Simulation summary

PET-MAD-S 1.6 (machine-learned potential) gives a neutral Ga antisite on the Al site (Ga_Al) (site 1 of 2) in rhombohedral scandium gallium aluminum selenide (ScGaAl2Se6) (R3) (40-atom cell, from the pure elements) an energy of formation of 1.12 eV.
r²SCAN gives Sn substituting for In in InGaMgO4 (R3m) (1 in 4) a unit cell dimension a of 3.347 Å, a c-axis length of 25.38 Å, a mean distance between the dopant and its 6 nearest neighbours of 2.133 Å and a change in average atomic volume of 1.024 %.
PBEsol gives a (100) slab of orthorhombic Ru2GeSi (Pmn21) (8.9 Å film) a surface energy γ of 2.16 J m-2.
PBE+D3(BJ) gives a freestanding sheet of trigonal bismuth iodide (BiI3) (P-31m) (2 layers) an IP of 6.37 eV. As measured, BiI3 (R-3) has an ionisation energy of 6 eV (film, ultraviolet photoelectron spectroscopy).
r²SCAN+D3(BJ) gives SnPtS4 (C2/m) an atomic volume of 21.1 Å³ per atom.
PBE gives RbSb2S4 (P-1) a volumetric mass density of 3.631 g/cm^3, an average nearest-neighbour interatomic distance of 2.539 Å, a unit cell dimension a of 6.708 Å, a cell parameter along the b axis of 6.853 Å, a c-axis length of 9.481 Å and an average distance from Rb to its 9 nearest neighbors of 3.591 Å.
AM05 predicts that a (110) slab of orthorhombic titanium tantalum silicide (TiTaSi4) (F222) (8.3 Å film) (remark: doubtful: it includes the strain energy of another functional's geometry) has a surface energy γ of 2.83 J m-2.
PBEsol predicts that a (100)-cut slab of Ta-W compound TaW (about 8 Å thick, with Ti for the outermost Ta) has a vacuum work function of 3.83 eV.
PBE predicts that a (100) slab of orthorhombic Pt2GeSi (Pmn21) (3.7 Å film) has a surface energy γ of 0.84 J m-2.
PBE predicts that a neutral In vacancy defect (Vac_In) in trigonal Pd-Au-In-Sn compound Pd3AuInSn (P3m1) (36-atom cell, from the pure elements) has an energy of formation of 1.66 eV.
LDA predicts that a (100) slab of orthorhombic Nb2AsP (Imm2) (8.4 Å film) has an average nearest-neighbour interatomic distance of 2.463 Å, a vertical distance between the film's topmost and bottommost nuclei of 6.843 Å and a shortest interatomic distance of 2.337 Å.
r²SCAN gives monoclinic GeCN2O (Cc) (remark: doubtful: it includes the strain energy of another functional's geometry) an E_form of -0.25 eV/atom.
PBEsol gives a neutral Si vacancy defect (Vac_Si) (next to 2 Si and 2 Sn) in tetragonal tin silicide (SnSi3) (P-4m2) (32-atom cell) a mean outward relaxation of the nearest neighbours around the defect of -0.230 Å and a largest displacement of a host atom of 0.480 Å.
r²SCAN+D3(BJ) predicts that a (100) slab of tetragonal aluminum gallium nitride (AlGaN2) (P-4m2) (11.0 Å film) has an IP of 5.80 eV.
r²SCAN gives monoclinic Cs4SnGeI11Cl (Cm) a ⟨dNN⟩ for Cl of 2.320 Å and a ⟨dNN⟩ for I of 2.832 Å.
PBE+D3(BJ) gives W2MoS3Se3 (Cm) a hole effective mass (harmonic mean over directions) of 0.766 m_e.